First-principles data

r²SCAN gives AgAsS (100) in Pnma (Ag termination above S, from the bulk band edges) a valence band maximum below the vacuum level of 4.67 eV.
r²SCAN gives Sr4ZrTi3O12 (001) in P4/mmm (SrO termination above TiO2, SrO, TiO2, SrO and ZrO2, from the bulk band edges) a valence band maximum below the vacuum level of 3.79 eV.
HSE06 predicts that the (101) surface of Sr3Cu2Fe2O5S2 in I4/mmm (ending in FeO over O, from the bulk band edges) has a valence band maximum below the vacuum level of 5.09 eV.
r²SCAN gives fluorite-type mercury(II) fluoride (111) (F termination above Hg, from the bulk band edges) a valence band maximum below the vacuum level of 8.35 eV.
HSE06 gives the (021) surface of TiO(SO4) in C2/c (ending in O (out of TiO) over half a plane of O, S (out of O2S), 2 O, O, Ti, O, half a plane of O and S, from the bulk band edges) a valence band maximum below the vacuum level of 11.15 eV.
HSE06 gives lithium dysprosium tetraphosphate (001) in C2/c (half a layer of O termination above O, half a layer of O and P, from the bulk band edges) (remark: 4f levels left out) a valence band maximum below the vacuum level of 11.03 eV.
r²SCAN gives the (010) surface of BaMgH4 in Cmcm (ending in 2 H over Ba, from the bulk band edges) a valence band maximum below the vacuum level of 4.97 eV.
r²SCAN predicts that Sr2YSbO6 (11-20) in R-3 (O termination above O and O, from the bulk band edges) has a valence band maximum below the vacuum level of 6.43 eV.
HSE06 gives Na3Mn2SbO6 (010) in C2/m (NaMn termination above 2 O, from the bulk band edges) a valence band maximum below the vacuum level of 4.45 eV.
r²SCAN predicts that the (10-10) surface of Ba3CaNb2O9 in P-3m1 (ending in half a plane of BaCaO over 2 O, from the bulk band edges) has a valence band maximum below the vacuum level of 4.27 eV.
r²SCAN+rVV10 predicts that chalcopyrite copper gallium ditelluride (001) (half a layer of Te termination above CuGa, from the bulk band edges) has a valence band maximum below the vacuum level of 4.46 eV.
HSE06 gives Cu2HgSiSe4 (001) in I-42m (half a layer of Cu termination above 2 Se, from the bulk band edges) a valence band maximum below the vacuum level of 5.25 eV.
r²SCAN predicts that Y3Au3Sb4 (100) in I-43d (2 Sb termination above Y2Au2, from the bulk band edges) has a valence band maximum below the vacuum level of 4.70 eV.
HSE06 predicts that Zn2TeS (010) in Cm (Zn2TeS termination above Zn2TeS, from the bulk band edges) has a valence band maximum below the vacuum level of 5.69 eV.
HSE06 predicts that calcium monoaluminate-II (001) (2 O termination above O, from the bulk band edges) has a valence band maximum below the vacuum level of 8.41 eV.
HSE06 gives Sr7Hf(BO3)6 (11-20) in R-3 (O termination above half a layer of Sr and Sr, from the bulk band edges) a valence band maximum below the vacuum level of 5.19 eV.
HSE06 predicts that InCrO4F (11-1) in C2/m (O (out of CrO) termination above Cr (out of CrO) and 2 O, from the bulk band edges) has a valence band maximum below the vacuum level of 9.95 eV.
HSE06 predicts that cobalt diphosphide (100) in P2_1/c (P termination above Co, from the bulk band edges) has a valence band maximum below the vacuum level of 5.38 eV.
HSE06 gives the (100) surface of tetragonal SrSnO3 in I4/mcm (ending in O over SrSnO, from the bulk band edges) a valence band maximum below the vacuum level of 7.59 eV. When SrSnO3 (Pnma) is measured, the ionisation energy is 8.024 eV (film, 11 nm, in situ UPS).
r²SCAN predicts that the (01-11) surface of Ba5Nb4O15 in P-3m1 (ending in BaO2 over O, from the bulk band edges) has a valence band maximum below the vacuum level of 5.96 eV.
HSE06 predicts that W3MoSe4S4 (0001) in P-6m2 (Se termination above W, from the bulk band edges) has a valence band maximum below the vacuum level of 5.35 eV.
r²SCAN predicts that BaAuSeF (111) in Cmme (half a layer of Au termination above Se, from the bulk band edges) has a valence band maximum below the vacuum level of 5.11 eV.
HSE06 gives the (001) surface of Cu2FeSnS4 in I-42m (ending in half a plane of Cu over 2 S, from the bulk band edges) a valence band maximum below the vacuum level of 5.53 eV.
HSE06 predicts that Sc2WO6 (110) in P4_2/mnm (O termination above 2 O, from the bulk band edges) has a valence band maximum below the vacuum level of 8.31 eV.
HSE06 predicts that yavapaiite-type BaGe(PO4)2 (100) (O termination above O and P, from the bulk band edges) has a valence band maximum below the vacuum level of 10.08 eV.
HSE06 predicts that Pb9O4Br10 (110) in P4/n (half a layer of PbBr termination above Br, from the bulk band edges) has a valence band maximum below the vacuum level of 7.06 eV.
r²SCAN+rVV10 predicts that tungsten(IV) selenide (0001) in P-6m2 (Se termination above W, Se, Se, W, Se and Se, from the bulk band edges) has a valence band maximum below the vacuum level of 5.08 eV. When WSe2 (P63/mmc) is measured, the ionisation energy is 5.3 eV ((0001) face, photoemission).
r²SCAN gives Ba2Sn3O8 (100) in C2/m (Ba termination above O, from the bulk band edges) a valence band maximum below the vacuum level of 3.23 eV.
HSE06 gives InVF4 (100) in C2/c (half a layer of In termination above F, from the bulk band edges) a valence band maximum below the vacuum level of 5.14 eV.
HSE06 predicts that BaSrAs2 (11-20) in P-62m (Sr termination above 2 Sr, from the bulk band edges) has a valence band maximum below the vacuum level of 2.35 eV.
r²SCAN gives Ba3LaIrO6 (01-12) in R-3c (half a layer of BaLa termination above O, from the bulk band edges) (remark: The ionisation energy lies outside the usual range, so it may be wrong) a valence band maximum below the vacuum level of 1.13 eV.
r²SCAN predicts that MoSb2O6 (001) in P-1 (4 O termination above 4 Sb, from the bulk band edges) has a valence band maximum below the vacuum level of 7.19 eV.